Compound  Space group  System  Functional  Remark  Result  measured
Mn4WIn3  P4/mmm  -  PBEsol+DMFT  -  largest local d moment surviving at long times in the paramagnet 3.168 μ_B; maximum equal-time d-shell moment 3.385 μ_B  -
Ti3Ni4Ge2Si2  Immm  (001) biaxial strain, ε = -1%  r²SCAN  -  volume per atom 13 Å3/atom  -
SnSe  -  sheet  WC  -  electron affinity 3.5 eV  -
CuAlS2  P4_2/m  -  DD-r2SCANH  -  computed bandgap energy 5.2 eV  CuAlS2 (chalcopyrite, I-42d): band gap = 3.49 eV (direct)
Sc3Rh2Pt  P4/mmm  -3% biaxial strain in the (001) plane, other dimensions held  GGA-PBEsol  doubtful: the k-mesh, or the interpolation on it, may be too coarse  DOS within ~0.2 eV of E_F 0.427 states/eV per atom; energy relative to the unstrained structure 34.45 meV atom⁻¹; mean biaxial stress (tension positive) -11.76 GPa  -
AuCu2GeTe4  I-42m  -  r²SCAN  -  DOS within ~0.2 eV of E_F 0.450 states/eV per atom  -
cubic BaZrO3  Pm-3m  -  MACE-MPA-0 (machine-learned potential)  -  volume per atom 15 Å3/atom  volume = 14.73 Å³/atom (diffraction)
B8P6SbAs  Amm2  -  evGW0@PBEsol  -  computed smallest direct gap 1.689 eV  -